hybrid DFT (HSE06) gives Ta2SnKO6 in Fm-3m a computed band gap of 0.0 eV.

TASK gives 3R-InSe ((10-10) biaxial strain, ε = +2.4%) a computed band gap of 1.6 eV. In the lab, unstrained InSe (layered bulk crystal, polytype not specified, R3m) shows a band gap of 1.35 eV (optical transmission).

hybrid DFT (HSE06) gives Al2MgO4 spinel (+1.5% [111] uniaxial strain, lateral dimensions fixed) a computed band gap of 7.0 eV.

optB88-vdW predicts that Mo7Nb in P4/mmm has a computed band gap of 0.0 eV.

DFT (PBEsol) predicts that PbSrTe2 in P4/mmm (with the lattice vectors of CaPbTe2) has a computed band gap of 1.0 eV.

PBE0 gives 3C-SiC in F-43m ((111) biaxial strain, ε = -1%) a computed band gap of 3.0 eV. In experiments on unstrained SiC (3C, zincblende, F-43m), the band gap is 2.4 eV (298 K).

DFT (PBEsol) predicts that Al2Rh3Pt3 in Pmmm (with the lattice vectors of Pt3Cu3Al2) has a computed band gap of 0.0 eV.

HISS gives AlZnAsSe in R3m a computed band gap of 2.9 eV.

HSE12s gives Mn4BC in P4/mbm a computed band gap of 0.0 eV.

hybrid DFT (HSE06) gives Au4Pt2Ca in I4/mmm (under uniaxial strain of +2.4% in the [110] direction) a computed band gap of 0.0 eV.

M06-SX gives Sc6O in P-31m a computed band gap of 0.0 eV.

hybrid DFT (HSE06) predicts that AgSc5S8 in F-43m (+1% (111) biaxial strain, out-of-plane dimension fixed) has a computed band gap of 2.5 eV.